Simulation summary

With DFT (PBE), we obtain for Mn(Ni) in fluorite-type NiSi2 (1/8 substitution) a lattice parameter along the a axis of 5.426 Å, a mean distance between the dopant and its 8 nearest neighbours of 2.308 Å and an atomic volume change ΔΩ/Ω0 of -0.992 %.
Calculations on Cd(In) in InCl [Cmcm, orthorhombic] (dopant: Cd, 25%) with rVV10 yield a lattice parameter along the a axis of 4.418 Å, a lattice constant b of 12.14 Å, a unit-cell edge length c of 4.139 Å, a mean distance between the dopant and its 5 nearest neighbours of 2.997 Å and an atomic volume change ΔΩ/Ω0 of -6.369 %.
Calculations on In(Ge) (site 7 of 8) in SnGe4Si [P3m1, trigonal] (1/24 substitution) with DFT (PBE) yield a lattice parameter along the a axis of 4.170 Å and a mean distance between the dopant and its 4 nearest neighbours of 2.632 Å.
With DFT (PBE), we obtain for S(P) (next to 6 Nb) in TaNb3AsP3 [Pmm2, orthorhombic] (dopant: S, 16.7%) a lattice parameter along the a axis of 3.357 Å, a lattice constant b of 3.380 Å, a unit-cell edge length c of 11.52 Å, a mean distance between the dopant and its 6 nearest neighbours of 2.548 Å and an atomic volume change ΔΩ/Ω0 of -0.308 %.
Calculations on tetragonal WSi2 [I4/mmm, tetragonal] with DFT (PBEsol) yield a lattice parameter along the a axis of 3.203 Å and a unit-cell edge length c of 7.815 Å. In experiments on it, a = 3.212, c = 7.835 Å (MoSi2 type).
Calculations on IrSn2 [Fm-3m, cubic] with DFT (PBE) yield a lattice parameter along the a axis of 6.439 Å. Measurements on it find a = 6.338 Å (fluorite type).
Calculations on zinc-blende CdTe [F-43m] with DFT (PBE) yield a lattice parameter along the a axis of 6.596 Å, a crystallographic density Dx of 5.556 g/cc, a mean NN distance of 2.856 Å and a shortest interatomic distance of 2.856 Å. Experiment gives it a = 6.48 Å (β, cubic) and a density of 5.85 g/cm³ (cubic).
Calculations on LiAlS2 [R3m, rhombohedral] with DFT (PBEsol) yield a lattice parameter along the a axis of 3.760 Å, a unit-cell edge length c of 19.24 Å, a crystallographic density Dx of 2.073 g/cc, a mean NN distance of 2.233 Å and a shortest interatomic distance of 2.130 Å.
With DFT (PBEsol), we obtain for CdSiCS [P3m1, trigonal] a lattice parameter along the a axis of 3.333 Å, a unit-cell edge length c of 6.425 Å, a crystallographic density Dx of 4.959 g/cc, a mean NN distance of 2.083 Å and a shortest interatomic distance of 1.979 Å.
Calculations on P(S) (next to 1 Cd and 3 Hg) in ordered Cd0.5Hg0.5S [P3m1, trigonal] (1/18 substitution) with DFT (PBEsol) yield a lattice parameter along the a axis of 4.140 Å, a unit-cell edge length c of 6.766 Å, a mean distance between the dopant and its 4 nearest neighbours of 2.453 Å and an atomic volume change ΔΩ/Ω0 of -0.175 %.
Calculations on FeB-type TiSi [Pnma, orthorhombic] with DFT-LDA yield a lattice parameter along the a axis of 6.407 Å, a lattice constant b of 3.597 Å, a unit-cell edge length c of 4.931 Å, a crystallographic density Dx of 4.438 g/cc, a mean NN distance of 2.453 Å and a shortest interatomic distance of 2.380 Å. Experimentally, it has a = 6.55, b = 3.64, c = 4.99 Å (published cell of synthetic TiSi, on the paper's own axes) and a density of 4.21 g/cm³ (X-ray).
Calculations on Sr(La) in hexagonal La2O3 [P-3m1, trigonal] (1/12 substitution) with DFT (r2SCAN) yield a lattice parameter along the a axis of 3.943 Å, a unit-cell edge length c of 6.108 Å, a mean distance between the dopant and its 7 nearest neighbours of 2.626 Å and an atomic volume change ΔΩ/Ω0 of 0.390 %.
With DFT (PBE), we obtain for Pt substituting for Cu in LaCu2Si2 [I4/mmm] (1 in 10) a lattice parameter along the a axis of 4.174 Å, a unit-cell edge length c of 9.972 Å, a mean distance between the dopant and its 4 nearest neighbours of 2.456 Å and an atomic volume change ΔΩ/Ω0 of 0.835 %.
With DFT (PBEsol), we obtain for LiGeTaO5 [C2/c, monoclinic] a lattice parameter along the a axis of 7.609 Å, a lattice constant b of 8.122 Å and a unit-cell edge length c of 7.505 Å. Measurements on it find a = 7.589, b = 8.13, c = 7.509 Å (diffraction structure determination, on the paper's own axes).
Calculations on Mo2SSe2Te [P3m1, trigonal] with PBE+D3(BJ) yield a lattice parameter along the a axis of 3.296 Å and a unit-cell edge length c of 12.82 Å.
With DFT (PBEsol), we obtain for S(B) in TiNbB4 [P6/mmm, hexagonal] (1/16 substitution) a lattice parameter along the a axis of 3.092 Å, a unit-cell edge length c of 6.525 Å, a mean distance between the dopant and its 3 nearest neighbours of 1.920 Å and an atomic volume change ΔΩ/Ω0 of 3.204 %.
Calculations on ZrTiSe2Te2 [P2/m, monoclinic] (-0.8% biaxial strain in the (001) plane, indexed on the ordered cell) with PBE+D3(BJ) yield a lattice parameter along the a axis of 6.215 Å, a lattice constant b of 3.646 Å and a unit-cell edge length c of 6.453 Å.
Calculations on a (001) film of TiAl2 (about 12 Å thick) with DFT (PBEsol) yield a lattice parameter along the a axis of 3.934 Å, a lattice constant b of 3.934 Å, a mean NN distance of 2.712 Å and a vertical height h between the lowest and highest atoms of 10.25 Å.
Calculations on W3MoS4Se4 [Pmm2, orthorhombic] with rev-vdW-DF2 yield a lattice parameter along the a axis of 3.234 Å, a lattice constant b of 12.73 Å and a unit-cell edge length c of 5.603 Å.
Calculations on IrPd2NiGe2 [P-4m2, tetragonal] with DFT (PBE) yield a lattice parameter along the a axis of 3.729 Å, a unit-cell edge length c of 6.435 Å, a crystallographic density Dx of 11.30 g/cc, a mean NN distance of 2.455 Å and a shortest interatomic distance of 2.454 Å.
With DFT (PBEsol), we obtain for ordered Ge0.4Si0.6 [Cm, monoclinic] a lattice parameter along the a axis of 12.97 Å, a lattice constant b of 3.914 Å, a unit-cell edge length c of 9.579 Å, a crystallographic density Dx of 3.601 g/cc, a mean NN distance of 2.375 Å and a β (conventional cell) of 119.5 °.
With DFT (r2SCAN), we obtain for Ba2SrSn3O9 [P-3m1, trigonal] a lattice parameter along the a axis of 5.819 Å and a unit-cell edge length c of 7.119 Å.
With DFT (PBEsol), we obtain for Au(Ag) in AgSbO3 [Fd-3m, cubic] (1/8 substitution) a lattice parameter along the a axis of 10.29 Å, a mean distance between the dopant and its 6 nearest neighbours of 2.544 Å and an atomic volume change ΔΩ/Ω0 of -0.018 %.
Calculations on defect chalcopyrite ZnGa2Te4 with DFT (PBE) yield a lattice parameter along the a axis of 6.067 Å and a unit-cell edge length c of 12.02 Å. Experiment gives it a = 5.937, c = 11.87 Å (defect chalcopyrite, 298 K, structure type marked uncertain).
Calculations on wurtzite AlP [P6_3mc, hexagonal] with DFT (r2SCAN) yield a lattice parameter along the a axis of 3.862 Å, a unit-cell edge length c of 6.346 Å, a crystallographic density Dx of 2.348 g/cc, a mean NN distance of 2.367 Å and a shortest interatomic distance of 2.367 Å. Experimentally, AlP (cubic, F-43m) has a density of 2.4 g/cm³ (300 K).
Calculations on hexagonal Mg2Ni with DFT (PBEsol) yield a lattice parameter along the a axis of 5.144 Å, a unit-cell edge length c of 13.05 Å, a crystallographic density Dx of 3.573 g/cc, a mean NN distance of 2.617 Å and a mean separation ⟨d⟩ between nickel and its 10 closest neighbors of 2.629 Å. As measured, Mg2Ni (P6222) has a = 5.212, c = 13.247 Å (hexagonal) and a density of 3.46 g/cm³ (Mg2Ni type).
Calculations on CdZnSeTe [P3m1, trigonal] with DFT (PBEsol) yield a lattice parameter along the a axis of 4.282 Å and a unit-cell edge length c of 7.024 Å.
With PBE+D3(BJ), we obtain for Hf2ZrS3Se3 [P3m1, trigonal] a lattice parameter along the a axis of 3.673 Å and a unit-cell edge length c of 17.71 Å.
Calculations on Nb2WVO8 [P2/m] with DFT-LDA yield a lattice parameter along the a axis of 4.791 Å, a lattice constant b of 2.814 Å, a unit-cell edge length c of 9.583 Å, a crystallographic density Dx of 7.050 g/cc, a mean NN distance of 1.945 Å and a β (conventional cell) of 90.24 °.
With DFT (PBE), we obtain for GeSi3O8 [P-4] a lattice parameter along the a axis of 5.019 Å and a unit-cell edge length c of 7.480 Å.
With DFT (r2SCAN), we obtain for S(N) (site 3 of 4) in alpha-Ge3N4 (1/16 substitution) a lattice parameter along the a axis of 8.323 Å, a unit-cell edge length c of 6.025 Å, a mean distance between the dopant and its 3 nearest neighbours of 2.343 Å and an atomic volume change ΔΩ/Ω0 of 2.918 %.
Calculations on SnSiO4 [C2] with DFT (PBE) yield a lattice parameter along the a axis of 13.29 Å, a lattice constant b of 5.080 Å, a unit-cell edge length c of 9.240 Å, a crystallographic density Dx of 2.997 g/cc, a mean NN distance of 1.741 Å and a β (conventional cell) of 131.5 °.